| Compound | Space group | System | Method | Remark | Maximum zone-center phonon frequency (no LO-TO splitting) [cm⁻¹] | measured |
|---|---|---|---|---|---|---|
| GaLi$_{2}$Pd | F$\bar{4}$3m | - | SevenNet-l3i5 (machine-learned potential) | without LO-TO splitting | 378 | - |
| rock-salt yttrium monoselenide | - | - | DFT (LDA) | without LO-TO splitting | 222 | - |
| rock-salt scandium nitride | Fm$\bar{3}$m | +1.5% uniaxial strain along [001], other dimensions held | DFT-PBEsol | without LO-TO splitting | 306 | ScN (Fm-3m): highest zone-centre phonon 340.7 cm⁻¹ (film, spectroscopic ellipsometry) |
| As$_{2}$BIn$_{6}$P$_{5}$ | I4mm | - | PET-OMAD-S (machine-learned potential) | without LO-TO splitting | 846 | - |